Simulation summary

| formula | symmetry | lab value | functional | volume per atom [Å³/atom] |
|---|---|---|---|---|
| Hf3Te (hafnium telluride) | I-4, no. 82 | - | DFT-PBEsol | 21 |
| Ta-Co-Al compound TaCo3Al2 | P4/mmm, no. 123 | - | N12 | 12 |
| L12 Ni3Fe | Pm-3m, no. 221 | volume = 11.14 Å³/atom (diffraction) | EAM (force field) | 11 |
| Sc3Zr | P63/mmc | - | DFT-PBEsol | 23 |
| Ba-Sr-Ga-In compound BaSrGa6In2 | P4mm, no. 99 | - | DFT-r2SCAN | 24 |
| Ta3NbS8 (tantalum niobium sulfide) | R3m, no. 160 | - | optPBE-vdW | 20 |
| Sn3S4Se2 | C2/m, no. 12 | - | DFT (LDA) | 23 |
| Cu-In-Sn-Bi compound Cu4InSn2Bi | Pmm2, no. 25 | - | MACE-MPA-0 (machine-learned potential) | 20 |
| V6WO12 | R-3 | - | PET-OMat-S (machine-learned potential) | 11 |
| ZnCdO2 | Cm | - | r²SCAN+SOC | 14 |
| ZrTiNb2Ge2 (zirconium titanium niobium germanide) | Fmm2, no. 42 | - | DFT-PBEsol | 17 |
| chalcopyrite BeSiN2 | - | BeSiN2 (Pna21): volume = 8.36 Å³/atom (diffraction) | DFT-HSE06 | 8 |
| PdAuSn6Sb2 | C2 | - | PET-MAD-S 1.6 (machine-learned potential) | 25 |
| BeCd3Te4 (beryllium cadmium telluride) | I-42m, no. 121 | - | MACE-MPA-0 (machine-learned potential) | 33 |
| Ti-Ni-Ag-Al compound Ti4Ni7AgAl4 | P-43m, no. 215 | - | DFT-PBEsol | 13 |
| Sc-Ni-Cu compound Sc2Ni3Cu3 | R32, no. 155 | - | DFT-r2SCAN | 13 |
| Sr2Pd3AuSnGe3 | Cm | - | DFT-r2SCAN | 21 |
| Ga2Ge2O7 | P2_1/c, no. 14 | - | r²SCAN+D3(BJ)-ATM | 12 |
| Mg5Se3STe | Cm, no. 8 | - | DFT-HSE06 | 21 |
| Au-In-Sn compound AuInSn | C2/m, no. 12 | - | HSEsol | 24 |
| Zr2Ta2MoC5 | Imm2 | - | DFT-r2SCAN | 12 |
| InSnO2 (indium tin oxide) | C2/m, no. 12 | - | DFT-HSE06 | 16 |
| MnCoNi2Al4 | P4/mmm | - | MACE-MPA-0 (machine-learned potential) | 12 |
| LaYO2Te | I4mm, no. 107 | - | r²SCAN+rVV10 | 21 |